GGA-PBEsol gives a slab cut parallel to the (001) plane of Fe₃Mn₂ (slab thickness ca. 13 Å, Miller indices {310} in the underlying cubic lattice, Ti substitution at the outermost Mn positions) (remark: doubtful) a calculated band gap of 0.00 eV.
GGA-PBEsol predicts that C₃TaW₂ (Pm) has a calculated band gap of 0.00 eV.
r²SCAN gives chalcopyrite CuGaSe₂ (I-42d) a calculated band gap of 0.58 eV. Experimentally, CuGaSe2 (I-42d) has a band gap of 1.6 eV.
HSE06@PBE predicts that a (11-20)-oriented wurtzite CdS surface (P6₃mc) (12.6 Å thick) has a calculated band gap of 2.46 eV. Experimentally, bulk CdS (P63mc) has a band gap of 2.4 eV (bulk).
PBE+D3(BJ) predicts that a 2D form of MoSSe (P6₃mc) (3L) has a calculated band gap of 0.26 eV. In the lab, MoSSe (Janus 1H monolayer, P3m1) shows an optical gap of 1.75 eV (monolayer, 77 K, photoluminescence).
revPBE predicts that full-Heusler Co₂MnSi has a calculated band gap of 0.00 eV. Measurements on it find a band gap of 0 eV (full-Heusler, metallic, no gap).
AM05 gives α-quartz O₂Si a calculated band gap of 5.83 eV. Experimentally, O2Si (P3221) has a band gap of 9.0 eV (quartz, approximate).
GGA-PBEsol predicts that α-Mg has a calculated band gap of 0.00 eV. In experiments on Mg (P63/mmc), the band gap is 0 eV (a metal, no gap).
HSE gives N₃NbTa₂ (R32) (remark: doubtful: the step to a band edge, which was taken from another method's bands, may not hold here) a calculated band gap of 0.00 eV.
GLLB-SC gives a (111)-oriented Mg₃P₂ surface (Pn-3m) (13.8 Å thick) a calculated band gap of 2.87 eV. As measured, bulk Mg3P2 (Ia-3) has a band gap of 1.6 eV (approximate value).
GGA-PBE predicts that beta-Ag₂Te has a calculated band gap of 0.00 eV. Measurements on Ag2Te (P21/c) find a band gap of 0.1 eV (α, monoclinic).
HSE06@PBE predicts that the (010) surface of InGaPAs (Cm) (8.2 Å film) has a calculated band gap of 1.89 eV.